Within hybrid DFT (HSE06), Y2HfC3 in No. 139 is found to have a volume of 14.9 Å³/atom.
Within rev-vdW-DF2, Ge3Sn11 in R3m is found to have a volume of 34.5 Å³/atom.
Within SCAN, TiWNiAl in No. 216 is found to have a volume of 13.9 Å³/atom.
Within DFT-PBEsol, Nb3Au2 in No. 139 (+1.2% biaxial strain in the (001) plane) is found to have a volume of 17.5 Å³/atom. Measurements on unstrained Nb3Au2 (I4/mmm) find a volume of 17.34 Å³/atom (diffraction).
Ti2TaIr in No. 131 was studied in PET-MAD-S 1.6 (machine-learned potential), where its volume equals 16.2 Å³/atom.
BrF3 in Cmc21 was studied in PBEsol+D3, where its volume equals 14.9 Å³/atom. Experimentally, BrF3 (Cmc21) has a volume of 16.07 Å³/atom (diffraction).
SrTiN2 in No. 129 was studied in DFT-PBEsol, where its volume equals 14.2 Å³/atom.
MgZn2As2 in P-3m1 was studied in r2SCAN50, where its volume equals 18.7 Å³/atom.
AlGa3GeAs2Se in Cm was studied in DFT-PBEsol, where its volume equals 23.2 Å³/atom.
Within vdW-DF-cx, ordered Sr0.25Ca0.75S in No. 65 is found to have a volume of 23.6 Å³/atom.
AlB2-type ScZn2 (-3% biaxial strain in the (0001) plane) was studied in DFT-PBEsol, where its volume equals 16.1 Å³/atom.
Ba2Zn3 in P-3m1 was studied in PBEsol+D3(BJ), where its volume equals 28.9 Å³/atom.
Within vdW-DF2, ScGa4AlSb6 in No. 156 is found to have a volume of 33.8 Å³/atom.
ordered In0.4Ga0.6As0.8Sb0.2 in No. 160 (+1% biaxial strain in the (0001) plane) was studied in DFT (r2SCAN), where its volume equals 26.7 Å³/atom.
Within r2SCAN+rVV10, Pd6Au2Zn3Cd in I4mm is found to have a volume of 15.0 Å³/atom.
Within DFT-PBEsol, Sn6SeTe5 in No. 12 is found to have a volume of 30.3 Å³/atom.
Au2In2Sb in P-3m1 (-3% uniaxial strain along [11-20]) was studied in hybrid DFT (HSE06), where its volume equals 24.2 Å³/atom.
Sc6CuAuIn4 in No. 139 was studied in DFT (r2SCAN), where its volume equals 21.0 Å³/atom.
CsTiO6I in No. 149 was studied in DFT-PBEsol, where its volume equals 17.3 Å³/atom.
Within DFT (r2SCAN), ordered In0.6Ga0.4Sb in No. 160 is found to have a volume of 32.7 Å³/atom.
Within r2SCAN+SOC, YPdAuAg in No. 119 is found to have a volume of 18.7 Å³/atom.
ordered Zr2Se0.5S0.5 in No. 187 was studied in DFT-PBEsol, where its volume equals 20.4 Å³/atom.
Within r2SCAN+rVV10, Ta2Pd in No. 129 is found to have a volume of 16.8 Å³/atom.
Within TM, cobalt aluminide (CoAl) in No. 166 is found to have a volume of 11.2 Å³/atom.
VPt5 in Cmmm was studied in PET-OMat-S (machine-learned potential), where its volume equals 15.2 Å³/atom.
Mg3Zr2TiPd6 in No. 71 was studied in PET-MAD-S 1.6 (machine-learned potential), where its volume equals 16.8 Å³/atom.
MoSi2-type Zr2Pd in I4/mmm was studied in DFT (r2SCAN), where its volume equals 20.0 Å³/atom. Experiment gives it a volume of 19.87 Å³/atom (diffraction).
ordered W1.5Mo1.5Pt in No. 115 was studied in DFT (LDA), where its volume equals 15.0 Å³/atom.
MgInBr3 in Pm-3m was studied in GAM, where its volume equals 31.9 Å³/atom. Experimentally, MgInBr3 (Pnma) has a volume of 28.69 Å³/atom (diffraction).
Within PET-OMAD-S (machine-learned potential), MoAl in P63/mmc is found to have a volume of 15.1 Å³/atom.
BaBePH in No. 156 was studied in r2SCAN+D3(BJ)-ATM, where its volume equals 17.2 Å³/atom.
Within DFT-PBEsol, MgAl2Se4 in No. 121 is found to have a volume of 24.7 Å³/atom.